DFT results

Calculations on PtSn3S7Se [R3m] (under uniaxial strain of -0.5% in the [0001] direction) with DFT-PBEsol yield a volume of 22.9 Å³ per atom.

With DFT (r2SCAN), we obtain for RuBiO3 [R3c] a volume of 12.1 Å³ per atom.

With DFT-PBEsol, we obtain for Y2GeSiO7 [Cm] a volume of 13.5 Å³ per atom.

With DFT (LDA), we obtain for B1 CsCl (external pressure of 6 GPa) a volume of 31.6 Å³ per atom. Experimentally, CsCl (Fm-3m) at ambient pressure has a volume of 43.24 Å³/atom (diffraction).

Calculations on ordered Hf0.25Zr0.5Ti0.25O2 [I-4] (+3% isotropic strain within the (001) plane) with MACE-MPA-0+D3(BJ) (machine-learned potential) yield a volume of 11.7 Å³ per atom.

With MACE-MPA-0 (machine-learned potential), we obtain for KLaHf2O6 [Fm-3m] (at 12 GPa) a volume of 13.2 Å³ per atom.

With DFT-PBE, we obtain for InGaO3 [R32] (+2.4% biaxial strain in the (0001) plane) a volume of 12.0 Å³ per atom. As measured, unstrained InGaO3 (P63/mmc) has a volume of 11.42 Å³/atom (diffraction).

Calculations on TiSi2O6 [C2] (-2% isotropic strain within the (001) plane) with CHGNet 0.3.0 (machine-learned potential) yield a volume of 15.5 Å³ per atom.